Calculated properties

According to rVV10, ordered Mg0.5Hg0.5C2N2S2 in I-4 (remark: doubtful) has a hole mass (harmonic mean over directions) of 2.937 m_e.

At the DFT (PBEsol) level, ordered In0.5Al1.5NAs in Cm shows a density of states within about 0.2 eV of the Fermi level of 0.138 states/eV per atom.

In the lab, TiS2 (C2/m) shows a volume of 39.12 Å³/atom (diffraction). At the DFT (PBEsol) level, cubic TiS2 in Fd-3m shows a volume of 18.5 Å³/atom.

According to r2SCAN+rVV10, Ru2AgCu3 in Amm2 has a density of states within about 0.2 eV of the Fermi level of 1.121 states/eV per atom.

At the SevenNet-0 (machine-learned potential) level, ordered Cd0.25Mg0.75Te0.25S0.25Se0.5 in Amm2 shows a bulk modulus of 42 GPa.

According to r2SCAN+D3(BJ), ScMo5 in C2/m has a density of states within about 0.2 eV of the Fermi level of 0.643 states/eV per atom.

At the DFT (PBEsol) level, Cu8SeO3 in F-43m shows a volume of 14.9 Å³/atom.

At the rVV10 level, 3R-WS2 (uniaxial strain ∥ [1-100]: -2.4%) shows an energy relative to the unstrained cell of 7.368 meV/atom and a uniaxial stress, positive in tension of -5.363 GPa.